{"formula": "cubic GaP(110)", "case": "5.8 Å film", "xc": "SCAN", "ionization energy [eV]": 5.6, "experiment": "ionisation energy 6.01 eV ((110) face)"}
{"formula": "rock-salt YN", "sg": "Fm-3m", "case": "(001) surface, 14.6 Å film", "xc": "LDA", "ionization energy [eV]": 3.5}
{"formula": "CdCl2", "case": "sheet", "xc": "HSEsol", "ionization energy [eV]": 9.0}
{"formula": "ordered Sn0.5Ge0.5Se", "sg": "P2_1/m", "case": "nanosheet, 2 layers", "xc": "rev-vdW-DF2", "ionization energy [eV]": 4.9}
{"formula": "SiS2", "sg": "P2_1/c", "case": "nanosheet, 3 layers", "xc": "PBE+D3(BJ)", "ionization energy [eV]": 6.4}
{"formula": "TiO2", "case": "(001) film, about 14 Å thick", "xc": "SCAN", "ionization energy [eV]": 6.9}
{"formula": "ordered InSe0.75S0.25", "sg": "Pmn2_1", "case": "nanosheet, 2 layers", "xc": "HSE06@PBE", "remark": "doubtful", "ionization energy [eV]": 6.2}
{"formula": "HfO2", "case": "film with its surfaces parallel to the (100) planes, about 10 Å thick", "xc": "HSE06@PBE", "ionization energy [eV]": 8.3}
{"formula": "cinnabar HgTe(10-10)", "sg": "P3_121", "case": "13.7 Å film", "xc": "PBE", "ionization energy [eV]": 4.8, "experiment": "HgTe (F-43m): ionisation energy 5.5 eV (photoelectric threshold)"}
{"formula": "CaCdI4", "sg": "P2/m", "case": "nanosheet, 1 layer", "xc": "PBE+D3", "ionization energy [eV]": 6.4}
{"formula": "ScYN2", "case": "film with its surfaces parallel to the (11-20) planes, about 8 Å thick, with Al for the outermost Sc", "xc": "PBE", "ionization energy [eV]": 3.4}
{"formula": "ordered Zr0.25Ti0.75O2(100)", "sg": "Cmmm", "case": "9.7 Å film", "xc": "HSE06", "ionization energy [eV]": 8.4}
{"formula": "Ca2NF(11-20)", "sg": "R-3m", "case": "5.3 Å film", "xc": "PBE", "ionization energy [eV]": 2.8}
{"formula": "MgAu2SiS4", "sg": "Pmn2_1", "case": "nanosheet, 1 layer", "xc": "PBE+D3(BJ)", "ionization energy [eV]": 5.3}
{"formula": "CaCd2P2", "sg": "P-3m1", "case": "(11-20) surface, 8.5 Å film", "xc": "LAK", "ionization energy [eV]": 4.6}
{"formula": "BiTeI", "sg": "P3m1", "case": "sheet, 3 layers", "xc": "PBE+D3(BJ)", "remark": "doubtful", "ionization energy [eV]": 4.7}